{"compound": "CO2", "space_group": "P42/mnm", "system": "at 4 GPa", "method": "r²SCAN+rVV10", "electron effective mass m* [m₀]": 0.78}
{"compound": "C2 Cs1 Pd1 Rb1", "space_group": "P3m1", "method": "MS0", "volume per atom [A^3/atom]": 28.7}
{"compound": "Pb3Zn4Te7", "space_group": "Cm", "method": "SevenNet-l3i5 (machine-learned potential)", "volume per atom [A^3/atom]": 36.2}
{"compound": "Pd3Ga", "space_group": "Pm-3m", "method": "r2SCAN meta-GGA", "N(E) within ~0.2 eV of EF [states/eV per atom]": 0.830, "mean magnitude of the group velocity on the Fermi surface [10⁵ m/s]": 3.471, "shear modulus (VRH average) [GPa]": 46.10, "VRH Young's modulus [GPa]": 127.3, "elastic stiffness c11 [GPa]": 209.6, "elastic stiffness c12 [GPa]": 162.7}
{"compound": "Al1 As2 In2 P1", "space_group": "Pm", "system": "+1% uniaxial strain along [001]", "method": "DFT (PBEsol)", "electron effective mass m* [m₀]": 0.04}
{"compound": "Ni1 Si2 Zn1 Zr1", "space_group": "I-4m2", "method": "SevenNet-0 (machine-learned potential)", "lowest ω_opt(Γ) (< 0 if imaginary) [1/cm]": 124.7}
{"compound": "C4 O6", "space_group": "P2_1/c", "method": "MGGAC", "electron effective mass m* [m₀]": 0.76}
{"compound": "RbCuF6", "space_group": "R-3m", "system": "on the lattice of RbAgF6", "method": "HSE06 hybrid DFT", "calculated Eg^dir [eV]": 2.669, "directionally averaged hole effective mass (harmonic mean) [m₀]": 5.450}
{"compound": "Co1 S5 Ta1", "space_group": "Cmcm", "method": "r2SCAN meta-GGA", "N(E) within ~0.4 eV of EF [states/eV per atom]": 0.635}
{"compound": "K2Ca2SbBi", "space_group": "P4mm", "method": "PET-OMAD-S (machine-learned potential)", "elastic stiffness c44 [GPa]": 6.87, "Voigt-Reuss-Hill Poisson ratio ν_VRH": 0.263, "longitudinal sound speed in the polycrystalline material [km/s]": 3.000, "transverse wave speed cT in a polycrystalline solid [km/s]": 1.701, "elastic Debye temperature θD [K]": 166.4}
{"compound": "Cs2 F1 Ga1 H4", "space_group": "P4/mmm", "method": "HSE06 hybrid DFT", "ΔHf [eV/atom]": -0.68}
{"compound": "3R-AgGaO2", "measured": "AgGaO2 (Pna21): volume = 13.59 Å³/atom (293 K, diffraction)", "method": "MS2", "volume per atom [A^3/atom]": 11.9}
{"compound": "Al2 La6 N1 O1", "space_group": "Fm-3m", "system": "-3% biaxial strain in the (110) plane", "method": "revTPSS", "remark": "doubtful", "N(E) within ~0.2 eV of EF [states/eV per atom]": 0.449}
{"compound": "Fe1 Ni1 Pd2", "space_group": "I4/mmm", "method": "BLYP", "N(E) within ~0.2 eV of EF [states/eV per atom]": 1.038, "mean magnitude of the group velocity on the Fermi surface [10⁵ m/s]": 2.443, "spin polarization ratio near the Fermi energy [%]": -69.45, "maximum site-projected spin moment [μ_B]": 3.224}
{"compound": "S1 Se7 Sn3 Ta1", "space_group": "P3m1", "method": "r²SCAN+D3(BJ)", "bulk modulus K [GPa]": 36}
{"compound": "Nb6NiBi2", "space_group": "P-62m", "method": "DFT (PBEsol)", "N(E) within ~0.2 eV of EF [states/eV per atom]": 0.921}